ordered Ta0.75Nb0.25C (space group Pmm2, orthorhombic), +1% strain applied along the [001] axis; PET-MAD-S 1.6 (machine-learned potential); volume: 11.7 Å³/atom
RbCrF4 (space group P4/mbm); PBE+U; volume: 16.0 Å³/atom
GeBr4 (space group P21/c), +4.5% biaxial strain in the (001) plane; DFT (LDA); volume: 32.5 Å³/atom; vs observed: unstrained GeBr4 (P21/c): volume = 34.68 Å³/atom (93 K, diffraction)
Hf2VWSi4 (space group Pmmm, orthorhombic); rev-vdW-DF2; volume: 15.6 Å³/atom
ordered Hf0.25Ti0.75O2 (space group P2, monoclinic), -2% strain applied along the [001] axis; MACE-MPA-0 (machine-learned potential); volume: 10.9 Å³/atom
Cs2Fe4GeO9 (space group C2); PBE+U; volume: 21.0 Å³/atom
Eu6Ir6P17 (space group I-43m, cubic); PBE+U; volume: 20.2 Å³/atom
InGa2P3 (space group Imm2, orthorhombic), -2% equibiaxial strain in (001); PET-MAD-S 1.6 (machine-learned potential); volume: 21.5 Å³/atom
Au2InGaO4 (space group C2/m, monoclinic); r2SCAN+D3(BJ)-ATM; volume: 13.2 Å³/atom
NaCl-type NaH, -1% equibiaxial strain in (001); DFT (LDA); volume: 12.7 Å³/atom; vs observed: unstrained NaH (Fm-3m): volume = 14.53 Å³/atom (diffraction)
ZrPCl (space group P3m1, trigonal), +1.2% equibiaxial strain in (0001); r2SCAN+rVV10; volume: 24.3 Å³/atom
CrTi2VC4 (space group C2/m, monoclinic), +0.8% equibiaxial strain in (100); MACE-MPA-0 (machine-learned potential); volume: 9.3 Å³/atom
Ge6SSe3Te2 (space group C2/m, monoclinic); PET-MAD-S 1.6 (machine-learned potential); volume: 23.7 Å³/atom
Al2RuFeO6 (space group R3, rhombohedral), +2.25% equibiaxial strain in (0001); DFT (PBEsol) (remark: doubtful); volume: 9.6 Å³/atom
YScO3 (space group Pm-3m, cubic); DFT (PBEsol); volume: 12.5 Å³/atom
ZnMnTe2 (space group Pmmm, orthorhombic); MACE-MPA-0 (machine-learned potential); volume: 24.1 Å³/atom
HfZr2Ti3N6 (space group Cm, monoclinic); DFT (PBEsol); volume: 10.5 Å³/atom
TiN, +0.8% strain applied along the [111] axis; DFT (LDA); volume: 9.2 Å³/atom; vs observed: unstrained TiN (Fm-3m): volume = 9.49 Å³/atom (diffraction)
NiIn3 (space group Pm-3m, cubic); DFT (PBEsol); volume: 19.6 Å³/atom
AlB3N2P2 (space group R3m, rhombohedral); GFN1-xTB (tight binding); volume: 10.5 Å³/atom
ordered W0.25Mo0.75N (space group P-3m1, trigonal), -1% equibiaxial strain in (0001); PET-OMAD-S (machine-learned potential); volume: 9.7 Å³/atom
Zr4Al3C6 (space group P63/mmc, hexagonal); DFT (PBEsol); volume: 12.1 Å³/atom
BiAlO3 (space group R3, rhombohedral); SevenNet-l3i5 (machine-learned potential); volume: 12.5 Å³/atom
KHg2 (space group Imma), +1.2% uniaxial strain along [100]; PET-MAD-S 1.6 (machine-learned potential); volume: 31.8 Å³/atom; vs observed: unstrained KHg2 (Imma): volume = 30.55 Å³/atom (diffraction)